Computed values

| compound | symmetry | case | functional | remark | result | lab value |
|---|---|---|---|---|---|---|
| Ca2CdTeO6 | R3 | - | PBEsol | without LO-TO splitting | highest zone-center phonon 673 cm-1 | - |
| ScIrSi3 | No. 107 | constrained to the YIrSi3 lattice | HSE06 | - | lowest optical phonon at the zone centre (negative if imaginary) 58.41 cm⁻¹ | - |
| hcp Ir | P63/mmc | +3.6% biaxial strain in the (11-20) plane | PBEsol+SOC | - | volume 14.8 Å³/atom | unstrained Ir (Fm-3m): volume = 14.15 Å³/atom (diffraction) |
| Na2BiInSe4 | No. 10 | - | PBEsol | - | electron effective mass 0.16 m_e | - |
| zinc-blende GaSb | No. 216 | -1% (001) biaxial strain | optB86b-vdW | - | volume 29.0 Å³/atom | - |
| Co4Rh | No. 87 | - | PBEsol | - | elastic constant C13 192.6 GPa; elastic constant C33 313.5 GPa; elastic constant C44 152.6 GPa; largest spin moment on one atom 1.758 μB; Poisson's ratio (Hill average) 0.303; longitudinal speed of sound in a polycrystal 6.130 km/s | - |
| Mg2Ru2P | No. 127 | - | PBEsol | - | formation energy -0.41 eV/atom | - |
| CsNa2I3 | No. 164 | - | PBEsol | - | elastic constant C13 11.44 GPa; elastic constant C33 24.56 GPa; elastic constant C44 10.62 GPa; Poisson's ratio (Hill average) 0.290; longitudinal speed of sound in a polycrystal 2.441 km/s; transverse speed of sound in a polycrystal 1.328 km/s | - |
| NaZn2AlS4 | No. 121 | - | HSE06 | doubtful | hole mass (harmonic mean over directions) 0.594 m_e | - |
| B3N2P | No. 156 | - | rev-vdW-DF2 | - | volume 7.8 Å³/atom | - |
| KYIn2I3Cl3 | No. 1 | - | HSE06 | - | calculated band gap 3.86 eV | - |
| TiAlSi | Cmcm | - | r2SCAN+SOC | - | volume 14.9 Å³/atom | - |
| ordered Mg0.2Zn0.8S | No. 82 | - | PET-OMAD-S (machine-learned potential) | - | bulk modulus 71 GPa | - |
| ordered Cs0.25K0.75H | No. 139 | - | PBEsol | - | bulk modulus 13 GPa | - |
| LaPt2Sn | No. 166 | - | r2SCAN+SOC | doubtful | mean Fermi velocity 6.498 10⁵ m/s | - |
| NbV2Mo | No. 5 | - | r²SCAN | - | volume 15.0 Å³/atom | - |
| 2H-WTe2 | - | uniaxial [0001] strain of +1.6% | r2SCAN+rVV10 | - | lattice constant a 3.536 Å; lattice constant c 14.44 Å; density 9.326 g/cm³; mean distance to the nearest neighbour 2.723 Å; shortest distance from Te to its first shell of neighbours 2.723 Å; longest distance from Te to its first shell of neighbours 2.723 Å | unstrained WTe2 (orthorhombic, Pmn21): density = 9.43 g/cm³ (298 K) |
| CSi11 | No. 156 | - | LDA | doubtful: it includes the strain energy of another functional's geometry | formation energy 0.19 eV/atom | - |
| Co3Sn2Ge2 | No. 71 | - | PET-OMat-S (machine-learned potential) | - | lowest optical phonon at the zone centre (negative if imaginary) -60.08 cm⁻¹ | - |
| InZn2 | No. 12 | - | HSE06 | - | volume 19.0 Å³/atom | - |
| LiNi7 | No. 225 | - | r²SCAN | - | lowest optical phonon at the zone centre (negative if imaginary) 144.1 cm⁻¹ | - |
| Zn3Cd3SeTe5 | P3m1 | - | LDA | doubtful: the gap is so narrow that the bands may be inverted | hole mass (harmonic mean over directions) 0.154 m_e | - |
| Rb2TiF4Cl2 | No. 12 | - | SevenNet-0 (machine-learned potential) | - | lowest optical phonon at the zone centre (negative if imaginary) 41.27 cm⁻¹ | - |
| 3R-WS2 | No. 160 | under +1.5% shear between [1-100] and [11-20] | rev-vdW-DF2 | - | lowest optical phonon at the zone centre (negative if imaginary) 289.7 cm⁻¹; mean lattice thermal conductivity at 300 K 122.2 W/(m K); lattice thermal conductivity across the c axis at 300 K 181.8 W/(m K); mean lattice thermal conductivity at 300 K with a single isotope of each element 166.3 W/(m K) | unstrained WS2 (P63/mmc): thermal conductivity = 53 W/(m K) (bilayer), thermal conductivity = 124 W/(m K) (in the basal plane, 295 K) |